First-principles data

| Formula | Space group | experiment | Functional | Remark | Result |
|---|---|---|---|---|---|
| chromium fluoride (Cr₂F₅) | No. 2 | Cr2F5 (C2/c): ordered moment = 3.59 μB (for Cr, 2 K, neutron powder diffraction) | r2SCAN | - | maximum on-site magnetic moment 2.98 μB; saturation magnetic polarisation Js 0.96 T; energy of the lowest non-ferromagnetic order relative to the ferromagnetic state 9 meV per magnetic atom |
| europium aluminum hydride (EuAl₂H₈) | No. 87 | - | r2SCAN | - | maximum on-site magnetic moment 6.72 μB; saturation magnetic polarisation Js 0.46 T; energy of the lowest non-ferromagnetic order relative to the ferromagnetic state 1 meV per magnetic atom |
| orthorhombic CaVO3 | Pnma | - | r2SCAN+U | - | maximum on-site magnetic moment 0.76 μB; saturation magnetic polarisation Js 0.00 T; energy of the lowest non-ferromagnetic order relative to the ferromagnetic state -27 meV per magnetic atom |
| MnCoP | P-62m | - | r2SCAN | - | maximum on-site magnetic moment 3.15 μB; absolute spin polarisation at the Fermi level 49 %; energy of the lowest non-ferromagnetic order relative to the ferromagnetic state 8 meV per magnetic atom |
| niobium manganese arsenide (NbMnAs) | No. 189 | - | PBE | - | maximum on-site magnetic moment 2.21 μB; absolute spin polarisation at the Fermi level 6 % |
| strontium iron nitride (Sr₂Fe₂N₃) | No. 15 | - | PBE | - | maximum on-site magnetic moment 1.47 μB; saturation magnetic polarisation Js 0.00 T; absolute spin polarisation at the Fermi level 0.0 %; energy of the lowest non-ferromagnetic order relative to the ferromagnetic state -172 meV per magnetic atom |
| nickel manganese tungsten oxide (NiMnWO₆) | No. 163 | - | PBE | - | maximum on-site magnetic moment 2.26 μB; saturation magnetic polarisation Js 0.12 T; energy of the lowest non-ferromagnetic order relative to the ferromagnetic state -112.1 meV per magnetic atom |
| KTi2Cl6 | P-31m | - | rev-vdW-DF2 | the magnetic order is undecided | maximum on-site magnetic moment 1.10 μB; saturation magnetic polarisation Js 0.15 T; energy of the lowest non-ferromagnetic order relative to the ferromagnetic state 0.0 meV per magnetic atom |
| Cr2MnB4 | Immm | - | PBEsol | - | maximum on-site magnetic moment 1.23 μB; saturation magnetic polarisation Js 0.26 T; absolute spin polarisation at the Fermi level 1 %; energy of the lowest non-ferromagnetic order relative to the ferromagnetic state 17 meV per magnetic atom |
| Mn-Ni-Ir compound MnNiIr₂ | No. 123 | - | r2SCAN | - | maximum on-site magnetic moment 3.25 μB; saturation magnetic polarisation Js 0.00 T; absolute spin polarisation at the Fermi level 0.0 %; energy of the lowest non-ferromagnetic order relative to the ferromagnetic state -195 meV per magnetic atom |
| lithium magnesium vanadium fluoride (LiMgVF₇) | No. 5 | - | PBE+U | the magnetic order is undecided | maximum on-site magnetic moment 0.77 μB; saturation magnetic polarisation Js 0.10 T; energy of the lowest non-ferromagnetic order relative to the ferromagnetic state 0.0 meV per magnetic atom |
| LaCo2Ge2 | I4/mmm | - | PBE | - | maximum on-site magnetic moment 0.45 μB; saturation magnetic polarisation Js 0.00 T; absolute spin polarisation at the Fermi level 0.0 %; energy of the lowest non-ferromagnetic order relative to the ferromagnetic state -1 meV per magnetic atom |
| Gd2MgTiO6 | P21/c | - | r2SCAN | - | maximum on-site magnetic moment 6.85 μB; saturation magnetic polarisation Js 0.00 T; energy of the lowest non-ferromagnetic order relative to the ferromagnetic state -2 meV per magnetic atom |
| calcium lutetium manganese germanide (CaLuMnGe₂) | No. 63 | - | r2SCAN | - | maximum on-site magnetic moment 3.80 μB; saturation magnetic polarisation Js 0.00 T; absolute spin polarisation at the Fermi level 0.0 %; energy of the lowest non-ferromagnetic order relative to the ferromagnetic state -330 meV per magnetic atom |
| manganese ruthenium arsenide (MnRuAs) | No. 129 | MnRuAs (Fe2P type, P-62m): saturation moment per atom = 1.3 μB | r2SCAN | - | maximum on-site magnetic moment 3.95 μB; saturation magnetic polarisation Js 0.00 T; absolute spin polarisation at the Fermi level 0.0 %; energy of the lowest non-ferromagnetic order relative to the ferromagnetic state -46.5 meV per magnetic atom |
| lithium iron oxide (LiFe₅O₈) | No. 166 | LiFe5O8 (spinel): saturation magnetisation = 0.375 T | r2SCAN+U | - | maximum on-site magnetic moment 3.95 μB; saturation magnetic polarisation Js 0.40 T; energy of the lowest non-ferromagnetic order relative to the ferromagnetic state -258.4 meV per magnetic atom |